HSE06 without spin-orbit coupling, over all directions gives orthorhombic Ba$_{2}$Ta$_{2}$O$_{7}$ (Cmcm) (carriers: electrons) an electron effective mass m* of 1.29 m_0.
r²SCAN+rVV10 gives SrMg5Bi4 (P-3m1) a compression modulus of 40 GPa.
DFT-r2SCAN gives Bi2Fe4O9 (Pbam) a compression modulus of 89 GPa. When Bi2Fe4O9 (Pbam) is measured, the bulk modulus is 74 GPa (X-ray diffraction in a diamond anvil cell).
r²SCAN+rVV10 predicts that trigonal Al$_{2}$CS (P$\bar{3}$m1) (temperature: 300) has a lattice thermal conductivity along the most conductive direction at 300 K (BTE, r2SCAN) of 109.04 W/(m K), an isotopically pure average lattice thermal conductivity at 300 K (r2SCAN, BTE) of 75.01 W/(m K), a four-phonon scattering fraction for heat-carrying modes at 300 K from the Boltzmann transport equation with r2SCAN of 3.2 %, a cutoff MFP giving half of the total lattice thermal conductivity at 300 K by the BTE with the r2SCAN meta-GGA of 348.9 nm, a κ$_{ph}$,a (300 K, r2SCAN BTE) of 109.04 W/(m K) and a component of the lattice thermal conductivity tensor along b at 300 K (DFT-r2SCAN, BTE) of 109.04 W/(m K).
r²SCAN with the gap of HSE06, with independent particles gives monoclinic Sr$_{2}$V$_{3}$O$_{9}$ (Cc) an imaginary part of the film's refractive index at 365 nm of 0.01 and a Re(ñ) of the film at 365 nm of 2.16.
r²SCAN, at 300 K with vibrations predicts that tetragonal Cu$_{2}$InBSe$_{4}$ (I$\bar{4}$2m) has a r2SCAN volume at 300 K including vibrational effects of 20.61 Å^3/atom.
r²SCAN+rVV10 predicts that tetragonal SrRh$_{2}$Sn$_{2}$ (P4/nmm) has a shear modulus of 32 GPa and a modulus of elasticity of 86 GPa.
r²SCAN+rVV10 predicts that 3R-MoS2 (R3m) has a ΔH$_{f}$ of -1.0 eV atom⁻¹. In experiments on MoS2 (P63/mmc), the formation enthalpy is -64.96 kcal/mol.
DFT-HSE06 gives monoclinic YAl$_{7}$N$_{8}$ (Cm) a calculated band-gap energy (incl. SOC) of 4.56 eV, a ρ$_{calc}$ of 3.60 g/cm3 and a ΔE vs. competing phases of 150 meV per atom.
r²SCANh gives tetragonal Cu$_{2}$BeSnTe$_{4}$ (I$\bar{4}$) a volume of 27 Å^3/atom.
DFT-r2SCAN predicts that cubic FeIr$_{7}$(110) (Fm$\bar{3}$m) has a surface energy σ of 2.9 J/m².
linear response in r²SCAN gives rhombohedral ordered Zr$_{0.25}$Ti$_{0.75}$N (R$\bar{3}$m) an electron-phonon coupling strength of 0.78.